First-principles data

When In3AlSb4 (Pm) is calculated with PBEsol (remark: doubtful: the gap is so narrow that the bands may be crossed or inverted), the calculated band gap is 0.0 eV.
When InAl5As4Bi2 (P3m1) is calculated with r2SCAN, the density is 5.037 g/cm³, the mean distance to the nearest neighbour is 2.548 Å, the lattice constant a is 4.188 Å, the lattice constant c is 21.00 Å and the mean distance from the Bi site to its 4 nearest neighbours is 2.724 Å.
When TiMgF6 (R-3) is calculated with r2SCAN, the density is 2.924 g/cm³, the mean distance to the nearest neighbour is 1.883 Å and the mean distance from the Mg site to its 6 nearest neighbours is 1.979 Å.
When MgO2 (Pa-3) is calculated with PBEsol, the volume is 9 Å³ per atom.
Measurements on NaS (R-3m) find a volume of 26.23 Å³/atom (diffraction). We ran BLYP on NaS (R3m) and found that its volume is 25 Å³ per atom.
When AgLiS (F-43m) is calculated with PBEsol, the bulk modulus is 62 GPa.
When TiHf2Se3S3 (P1) (at p = 3 GPa) is calculated with r2SCAN+D3(BJ) (remark: without LO-TO splitting), the top optical phonon is 333 cm⁻¹.
When AgTlSe (P4/nmm) is calculated with r2SCAN (remark: without LO-TO splitting), the top optical phonon is 143 cm⁻¹.
When HfSTe (R-3m) is calculated with rev-vdW-DF2, the density of states within about 0.2 eV of the Fermi level is 0.217 states/eV per atom.
When ScGe (Cmcm) (+1.6% (001) biaxial strain, out-of-plane dimension fixed) is calculated with HSE06, the lowest optical phonon at the zone centre (negative if imaginary) is 109.6 cm⁻¹.
When Hg4PbTe5 (Imm2) is calculated with PBEsol (remark: without LO-TO splitting), the top optical phonon is 136 cm⁻¹.
We ran WC on CsCl-type AlNi (ε_[110] = -2%, uniaxial) and found that its density of states within about 0.2 eV of the Fermi level is 0.412 states/eV per atom and its mean Fermi velocity is 7.007 10⁵ m/s.